Calculated properties

r2SCANh predicts that CsTlSnCl₅Br (Imm2, orthorhombic) has a calculated E_g^dir of 3.427 eV.
DD-RSH-CAM predicts that ordered MgSn₀.₅Si₀.₅N₂ (I4̄2m, tetragonal) has a calculated E_g^dir of 3.820 eV.
CAM-B3LYP predicts that ordered In₀.₇₅Ga₀.₂₅P₀.₅As₀.₅ (Amm2, orthorhombic) has a calculated E_g^dir of 3.258 eV.
GGA-PBEsol gives Li₂HgGeS₂Te₂ (Fmm2, orthorhombic) (remark: doubtful: the gap is so narrow that the bands may be crossed or inverted) a calculated E_g^dir of 0.127 eV.
HSE gives NaIH₆ (R3̄m, rhombohedral) a calculated E_g^dir of 1.881 eV, a hole effective mass m_h* harmonically averaged over directions of 0.517 m₀, a polycrystalline shear modulus in the Voigt-Reuss-Hill approximation of 2.75 GPa, a Young's modulus (Voigt–Reuss–Hill average) of 7.57 GPa, a polycrystalline Poisson's ratio ν (Hill average) of 0.379 and a polycrystalline P-wave velocity of 2.872 km/s.
DD-r2SCANH gives chalcopyrite-type ZnSiP₂ a calculated E_g^dir of 2.015 eV. Measurements on ZnSiP2 (I-42d) find a smallest direct gap of 2.96 eV (300 K, electroreflectance).
HSE predicts that ordered HgS₀.₇₅Se₀.₂₅ (Cm, monoclinic) has a calculated E_g^dir of 0.153 eV.
r²SCAN predicts that w-BN (P6₃mc, hexagonal) (strained +2.25% in shear between [112̄0] and [11̄00]) has a calculated E_g^dir of 8.781 eV. In the lab, BN (hexagonal (layered), P63/mmc) shows a smallest direct gap of 6.42 eV (film, 300 K, photocurrent excitation spectroscopy).
GGA-PBEsol gives LaInF₆ (Fm3̄m, cubic) (+2% (001) biaxial strain) a calculated E_g^dir of 5.826 eV.
HSE gives ordered CuIn₀.₅Ga₀.₅S₂ (I4̄, tetragonal) (strained +3.6% in shear between [001] and [110]) a calculated E_g^dir of 1.661 eV, an energy difference ΔE with respect to the unstrained lattice of 3.636 meV atom⁻¹ and a shear stress of 1.596 GPa.
HSE predicts that AlBP₂ (P3m1, trigonal) (at 6 GPa) has a calculated E_g^dir of 2.301 eV.
HSE gives Ba₃Sb₂O₈ (R3̄m, rhombohedral) (keeping the Ba₃As₂O₈ lattice) a calculated E_g^dir of 4.837 eV.
HSE predicts that half-Heusler TiPtGe (F-43m) (+1% uniaxial strain along [111]) has a calculated E_g^dir of 2.519 eV.
DFT-LDA gives CuGaSi₂O₆ (R32, rhombohedral) (remark: doubtful: the gap is so narrow that the bands may be crossed or inverted) a calculated E_g^dir of 0.325 eV.
HSE predicts that SnPtS₄ (P2/m, monoclinic) has a calculated E_g^dir of 0.625 eV.
B1WC predicts that Cd2SnO4 (Pbam) (+1.2% shear strain between [001] and [010]) has a calculated E_g^dir of 1.872 eV.
TASK predicts that ordered Zn₂AsI₀.₅Br₀.₅ (I4̄, tetragonal) (-1.6% (100) biaxial strain) has a calculated E_g^dir of 2.743 eV.
HSE predicts that Tl₂AsF₅ (I4mm, tetragonal) has a calculated E_g^dir of 4.856 eV.
r²SCAN gives NaAuF₆ (R3̄, rhombohedral) a calculated E_g^dir of 2.796 eV.
r2SCAN+rVV10 gives TiSe₂Br₂ (C2/m, monoclinic) a calculated E_g^dir of 1.011 eV.
AM05 predicts that Cd₄MgZnSe₅Te (Cm, monoclinic) has a calculated E_g^dir of 0.707 eV.
GW (G0W0 from PBEsol) gives K2ZrCl2I4 (C2/m) a calculated E_g^dir of 3.606 eV.
r²SCAN gives FrCs₃Cl₄ (Cmmm, orthorhombic) a calculated E_g^dir of 5.281 eV.
SCAN gives α-GeTe (R3m) (+0.75% shear strain between [0001] and [1-100]) a calculated E_g^dir of 0.507 eV.